First-principles data

We ran HSE06 on ordered K₀.₈₇₅Na₀.₁₂₅Si [Pa3̄, no. 205] and found that its calculated bandgap is 2.3 eV. When GdYCu₄ intermetallic [Imm2, no. 44] is calculated with r2SCAN, the B_0 is 85 GPa. We ran HSE06 on HgAsO₃ [P3̄1m, no. 162] and found that its calculated smallest valence-to-conduction band separation at the same k-point is 2.86 eV. When Ba₃Zn₄Ge₁₃ (barium zinc germanide) [Fd3̄m, no. 227] (element: Ba) is calculated with a learned potential, harmonic, on a structure that the potential relaxed and DFT didn't, the minimum optical mode frequency at Γ from a machine-learning force field (MLFF, imaginary modes negative) is -55 cm-1, the ω_max(Γ) (MLIP, no LO-TO splitting) is 271 cm-1, the minimum phonon frequency over cell-doubling q-points with a machine-learned interatomic potential (negative values denote imaginary frequencies) is -54 cm-1, the largest imaginary phonon frequency from a machine-learning potential (given as negative, 0 if none) is -55 cm-1 and the upper limit of the phonon spectrum predicted by an ML potential is 271 cm-1. When LiTlPo [P6₃mc, no. 186] is calculated with r2SCAN+rVV10, the density is 7.96 g/cc, the formation energy ΔE_cp relative to the most competing phases is 44 meV per atom and the cohesive energy of the solid is 2.71 eV per atom. We ran PBE on Fe₆GeAs₂ [P6̄2m, no. 189] and found that its net spin moment is 1.3 Bohr magnetons per atom. We ran r2SCAN on BaPb₂CoO₅ (barium lead cobalt oxide) [I4/mcm, no. 140] and found that its net spin moment is 0.0 Bohr magnetons per atom. We ran r2SCAN on TlCdCl3 [Pnma] and found that its density is 5.27 g/cc, its formation energy ΔE_cp relative to the most competing phases is -26 meV per atom and its cohesive energy of the solid is 2.74 eV per atom. As measured, TlCdCl3 (phase not stated) has a density of 5.31 g/cm³. When LiCd₄As₃ (lithium cadmium arsenide) [Imm2, no. 44] is calculated with r2SCAN, the net spin moment is 0.0 Bohr magnetons per atom. We ran HSEsol on thallium indium sulfide-III and found that its calculated bandgap is 0.7 eV. Measurements on TlInS2 (C2/c) find a band gap of 2.2 eV (indirect). When CaMn2O5 [Cmcm] is calculated with r2SCAN+U, the V/N is 11 Å³/atom. We ran r2SCAN on Pd7Ga3 [C2/m] and found that its E_f is -0.6 eV per atom. When TlAgS (thallium silver sulfide) [P2₁/m, no. 11] is calculated with optB86b-vdW, the density is 7.63 g/cc and the formation energy ΔE_cp relative to the most competing phases is 34 meV per atom. When silicon monofluoride [R3̄m, no. 166] is calculated with r2SCAN+rVV10, the E_f is -1.8 eV per atom. When NaHfPS [R3m, no. 160] is calculated with HSE06, the calculated smallest valence-to-conduction band separation at the same k-point is 2.32 eV, the density is 5.30 g/cc and the formation energy ΔE_cp relative to the most competing phases is 63 meV per atom. When LiCrPO₄ [P2₁/m, no. 11] is calculated with r2SCAN+U+rVV10, the E_f is -2.4 eV per atom. We ran HSE06 on BGGSe [P1, no. 1] and found that its calculated bandgap is 2.8 eV. In the lab, BaGa2GeSe6 (R3) shows a band gap of 2.38 eV. When Y₂NiRuO₆ (yttrium nickel ruthenium oxide) [P2₁/c, no. 14] is calculated with r2SCAN, the V/N is 11 Å³/atom. When LuGaO₃ (lutetium gallium oxide) [R3c, no. 161] is calculated with HSE06, the calculated bandgap is 5.2 eV. When Ni₂Pd₄As₃ (nickel palladium arsenide) [Amm2, no. 38] is calculated with r2SCAN, the V/N is 14 Å³/atom. We ran r2SCAN on silver tetrachlorogallate [P4̄2c, no. 112] and found that its calculated bandgap is 3.6 eV. When Pb [Fm-3m] is calculated with r2SCAN, the density is 11.04 g/cc, the formation energy ΔE_cp relative to the most competing phases is -2 meV per atom, the cohesive energy of the solid is 2.82 eV per atom and the total DOS at the Fermi energy is 0.49 per eV per atom. Measurements on it find a density of 11.34 g/cm³ (at STP) and a cohesive energy of 2.02 eV per atom (heat of atomization). When Cs₂AgCuBr₆ (cesium silver copper bromide) [C2/m, no. 12] is calculated with HSEsol, the net spin moment is 0.0 Bohr magnetons per atom. We ran r2SCAN on Sr₂Pb₂CoO₇ (strontium lead cobalt oxide) [P4̄2₁m, no. 113] and found that its net spin moment is 0.0 Bohr magnetons per atom.